First-principles data

AlIrNbLi [F-43m, #216] by DFT (r2SCAN) (remark: doubtful: the gap is so narrow that the bands may be inverted) => directionally averaged hole effective mass (harmonic mean) 0.247 m₀
ZnLiNaS2 [P3m1, #156], +1.5% (0001) biaxial strain by DFT (r2SCAN) => directionally averaged hole effective mass (harmonic mean) 0.792 m₀, ΔE vs. the undeformed cell 2.906 meV/atom, average in-plane stress (σxx + σyy)/2 (tensile > 0) 1.664 GPa
PbCaK2I6 [Fm-3m, #225] by DFT-LDA (remark: doubtful) => directionally averaged hole effective mass (harmonic mean) 1.055 m₀
ScNaCs2Cl6 double perovskite, same cell size and shape as Cs2NaTbCl6 by mTASK (remark: doubtful) => directionally averaged hole effective mass (harmonic mean) 2.404 m₀
Cu2ZnSiS4 [Pmn21] by DFT (PBEsol) => directionally averaged hole effective mass (harmonic mean) 0.643 m₀
CdBaAsF [P4/nmm, #129], +0.75% axial strain in the [001] direction by DFT (PBEsol) => directionally averaged hole effective mass (harmonic mean) 0.344 m₀, ΔE vs. the undeformed cell 0.164 meV/atom, uniaxial stress (tension positive) 0.329 GPa
GaIn2TeSe2 [Cm, #8] by r²SCAN+D3(BJ) => directionally averaged hole effective mass (harmonic mean) 0.222 m₀
SeO2 [P2_12_12_1, #19], [100], [001] shear strain component = +3.6% by MGGAC => directionally averaged hole effective mass (harmonic mean) 7.346 m₀
ordered Sn0.5Si2.5N4 [Pm, #6], [010], [001] shear strain component = +4.5% by DFT (PBEsol) => directionally averaged hole effective mass (harmonic mean) 1.251 m₀, median of the energy distribution of optical transitions 8.786 eV, ΔE vs. the undeformed cell 5.820 meV/atom, shearing stress 3.649 GPa
B2PAs [R3m], -1.2% biaxial strain in the (10-10) plane by GLLB-SC => directionally averaged hole effective mass (harmonic mean) 0.263 m₀
Ti3SnPb2O9 [P4/mmm, #123] by DFT-LDA => directionally averaged hole effective mass (harmonic mean) 0.425 m₀
K3SbO4 [P-43n, #218], -3% (001) biaxial strain by BLYP+D3 (remark: doubtful) => directionally averaged hole effective mass (harmonic mean) 5.334 m₀
Ba2AgAuTe2F2 [P-4m2] by DFT (r2SCAN) => directionally averaged hole effective mass (harmonic mean) 0.495 m₀
C8H12 [C2/c, #15], P = 2 GPa by TASK => directionally averaged hole effective mass (harmonic mean) 4.220 m₀
gamma-TeO2 [P212121] by DFT (PBEsol) => directionally averaged hole effective mass (harmonic mean) 2.999 m₀, median of the energy distribution of optical transitions 5.904 eV
NaClF6 [R-3m, #166] by BEEF-vdW (remark: doubtful) => directionally averaged hole effective mass (harmonic mean) 4.455 m₀
NbTlBa2O6 [R-3, #148], +1.6% axial strain in the [0001] direction by DFT (PBEsol) (remark: doubtful) => directionally averaged hole effective mass (harmonic mean) 0.764 m₀
ZrK2F6 [P-62m, #189] by mBEEF (remark: doubtful) => directionally averaged hole effective mass (harmonic mean) 8.870 m₀
ordered Cs2Sr0.5Ca0.5MgBi2 [Ama2, #40] by DFT (r2SCAN) (remark: doubtful) => directionally averaged hole effective mass (harmonic mean) 0.745 m₀
C7H3F2P [P21/m] by rVV10 (remark: doubtful) => directionally averaged hole effective mass (harmonic mean) 3.916 m₀
NaClF [I4/mmm, #139], +0.8% (110) biaxial strain by DFT (r2SCAN) => directionally averaged hole effective mass (harmonic mean) 1.697 m₀, ΔE vs. the undeformed cell 0.241 meV/atom, average in-plane stress (σxx + σyy)/2 (tensile > 0) 0.488 GPa
BiPbSe2F [P4/nmm, #129] by MS2 => directionally averaged hole effective mass (harmonic mean) 0.168 m₀, median of the energy distribution of optical transitions 2.132 eV
MnCa2N3 [P-1, #2] by DFT (r2SCAN) (remark: doubtful) => directionally averaged hole effective mass (harmonic mean) 1.131 m₀
BiScBa2O6 [Fm-3m, #225] by DFT (r2SCAN) (remark: doubtful) => directionally averaged hole effective mass (harmonic mean) 1.195 m₀
SiN2 [Pa-3, #205], -1.2% axial strain in the [001] direction by r²SCAN+rVV10 (remark: doubtful) => directionally averaged hole effective mass (harmonic mean) 0.709 m₀
SO2 [Aea2, #41] by DFT-LDA => directionally averaged hole effective mass (harmonic mean) 1.890 m₀
cubic perovskite MnCsCl3 by DFT (PBEsol) => directionally averaged hole effective mass (harmonic mean) 1.049 m₀, max. atomic spin moment ms 4.199 μB
Bi2O2Se [I4/mmm], +0.75% uniaxial strain along [100] by DFT (r2SCAN) => directionally averaged hole effective mass (harmonic mean) 0.511 m₀, ΔE vs. the undeformed cell 0.432 meV/atom, uniaxial stress (tension positive) 0.976 GPa; vs experiment: unstrained Bi2O2Se (I4/mmm): hole mass = 0.3 m_e (single crystal, transverse, ARPES)
R-Nb2O5 [C2/m, #12], +1% (010) biaxial strain by DFT (r2SCAN) => directionally averaged hole effective mass (harmonic mean) 1.946 m₀, ΔE vs. the undeformed cell 2.082 meV/atom, average in-plane stress (σxx + σyy)/2 (tensile > 0) 2.630 GPa
thoreaulite (SnTa2O6) by GLLB-SC => directionally averaged hole effective mass (harmonic mean) 1.327 m₀
BiCl5 [P6_3/mmc, #194] by DFT (r2SCAN) (remark: doubtful) => directionally averaged hole effective mass (harmonic mean) 4.401 m₀
Ta2BiInO8 [I-4, #82], same cell size and shape as InBiV2O8 by DFT (r2SCAN) => directionally averaged hole effective mass (harmonic mean) 2.616 m₀